Computed values

Task: estimate the PBE result for the GeSi2N4 (0 1 0) surface (space group P21/m, monoclinic) (7.5 Å thick film).
Answer: CBM depth below vacuum 4.9 eV

Q: What does LDA give for a 2D sheet of scacchite (manganese(II) chloride) (N = 2 layers) (remark: not the ground state)?
A: The CBM depth below vacuum is 5.1 eV.

Task: estimate the r2SCAN result for a 2D sheet of indium monotelluride (space group R3m, rhombohedral) (N = 3 layers) (remark: doubtful).
Answer: CBM depth below vacuum 4.0 eV

Task: estimate the PBEsol result for the zinc telluride (1 1 0) surface (space group F-43m, cubic) (6.4 Å thick film).
Answer: CBM depth below vacuum 3.8 eV
When ZnTe (cubic, F-43m) is measured, the electron affinity is 3.5 eV.

Q: What does r2SCAN give for the matlockite-type lanthanum oxychloride (1 0 0) surface (12.4 Å thick film)?
A: The CBM depth below vacuum is 1.3 eV.

Q: What does LDA give for a film with its surfaces parallel to the (010) planes of zirconia (ca. 8 Å thick, outermost zirconium exchanged for tin)?
A: The CBM depth below vacuum is 4.4 eV.

Q: What does PBE give for the (10-10) surface of wurtzite CdSe (space group P63mc) (3.7 Å film)?
A: The CBM depth below vacuum is 3.8 eV.
When CdSe (wurtzite, P63mc) is measured, the electron affinity is 4.95 eV (300 K).

Task: estimate the PBE result for a (11-20) film of CdZnS2 (about 8 Å thick (on the ordered crystal's own axes), with Te for the outermost S).
Answer: CBM depth below vacuum 3.6 eV

Task: estimate the HSE06 result for the zinc-blende titanium carbide (1 1 0) surface (10.0 Å thick film).
Answer: CBM depth below vacuum 3.1 eV

Q: What does HSE06 give for a 2D sheet of MoAsF (space group R3m, rhombohedral) (layer count 1) (remark: doubtful)?
A: The CBM depth below vacuum is 4.3 eV.

Task: estimate the PBE result for a 2D sheet of tungsten dioxide (space group R3m, rhombohedral) (N = 2 layers).
Answer: CBM depth below vacuum 5.3 eV

Task: estimate the PBEsol result for the Y2CoAgSb2 (11-20) surface (space group R3m, rhombohedral) (9.1 Å thick film).
Answer: CBM depth below vacuum 3.5 eV

Q: What does PBE0@PBE give for a 2D sheet of α-germanium selenide (N = 3 layers)?
A: The CBM depth below vacuum is 3.1 eV.
Measurements on GeSe (Pnma) find an electron affinity of 4.27 eV (ionisation energy less the band gap).

Q: What does LAK give for the zinc-blende Si0.5Ge0.5 (1 1 0) surface (film thickness: 21.5 Å, termination: H)?
A: The CBM depth below vacuum is 3.3 eV.

Q: What does PBE give for the (010) surface of AlTaO4 (space group C2/c) (15.0 Å film)?
A: The CBM depth below vacuum is 3.9 eV.

Task: estimate the PBE result for the (11-20) surface of SnGe2Se2Te (space group P3m1) (8.3 Å film).
Answer: CBM depth below vacuum 4.1 eV